Within DFT (r2SCAN), CoPd (P4/mmm) is found to have a magnetization M of 1.20 μB per atom. As measured, CoPd (Fm-3m) has a saturation moment per atom of 1.16 μB (extrapolated to 0 K and infinite field, magnetic induction).
Within DFT (r2SCAN), CuNi (P-6m2) (at 5 GPa) (remark: doubtful) is found to have a magnetization M of 0.15 μB per atom.
MnCoAl2 (P4/mmm) was studied in DFT (PBEsol), where its magnetization M equals 0.55 μB per atom.
Within DFT (r2SCAN), WVO4 (Cmmm) (spins ferromagnetic) is found to have a magnetization M of 0.37 μB per atom.
Mn3Ru3Sn2 (P4mm) (on the lattice of Mn3Co3Sn2) was studied in DFT (PBE), where its magnetization M equals 0.93 μB per atom.
NaV2O4 (Fd-3m) was studied in DFT (r2SCAN), where its magnetization M equals 0.43 μB per atom.
Within HSEsol, Mn2NF (R-3m) (remark: not the ground state) is found to have a magnetization M of 2.12 μB per atom.
Fe3Co (R-3m) was studied in WC, where its magnetization M equals 2.13 μB per atom. Experiment gives Fe0.75Co0.25 (alloy, Im-3m) a saturation moment per atom of 2.45 μB (magnetization).
Within rev-vdW-DF2, Co2TlS2 (I4/mmm) is found to have a magnetization M of 0.34 μB per atom. When Co2TlS2 (I4/mmm) is measured, the net moment is 0.328 μB/atom (from the saturation magnetisation).
Within BLYP, Co2Pt3PdSi3 (Amm2) is found to have a magnetization M of 0.23 μB per atom.
BaFe2SnO6 (P4/mmm) (at 1.5 GPa) was studied in DFT (r2SCAN), where its magnetization M equals 0.73 μB per atom.
Within DFT (r2SCAN), MoReS4 (P-6m2) is found to have a magnetization M of 0.15 μB per atom.